First-principles data

We ran HSE06@PBE on a 2D form of monoclinic HfZrSe$_4$ (space group C2/m) (thickness of 2 layers) and found that its theoretical band gap is 1.1 eV.

When orthorhombic Pb$_2$TeSe(110) (space group Pmc2$_1$) (6.4 Å thick film) is calculated with DFT (LDA), the theoretical band gap is 0.9 eV. As measured, bulk PbSe0.5Te0.5 (alloy, Fm-3m) has a band gap of 0.3 eV (300 K, optical gap).

When monoclinic La$_8$O$_4$SeS$_7$ (space group Pm) is calculated with DFT-PBE, the theoretical band gap is 2.0 eV.

When monoclinic In$_3$GaAl$_4$P$_6$As$_2$ (space group Pm) is calculated with HSE06@PBE, the theoretical band gap is 1.6 eV.

We ran mBJ on triclinic Mg$_4$Si$_3$GeN$_8$ (space group P1) and found that its theoretical band gap is 5.1 eV.

When rhombohedral Na$_2$ZrMoO$_6$ (space group R3) is calculated with PBE0@PBE, the theoretical band gap is 4.5 eV.

We ran DFT-HSE06 on rhombohedral TaVW$_2$O$_{11}$ (space group R3m) and found that its theoretical band gap is 2.5 eV.

We ran PBE+D3(BJ) on a sheet of 3R-MoSe2 (space group R3m) (3 layers) and found that its theoretical band gap is 0.9 eV. Experimentally, MoSe2 (3-layer polytype, R3m) has an optical gap of 1.51 eV (nanostructure, 2 layers, photoluminescence).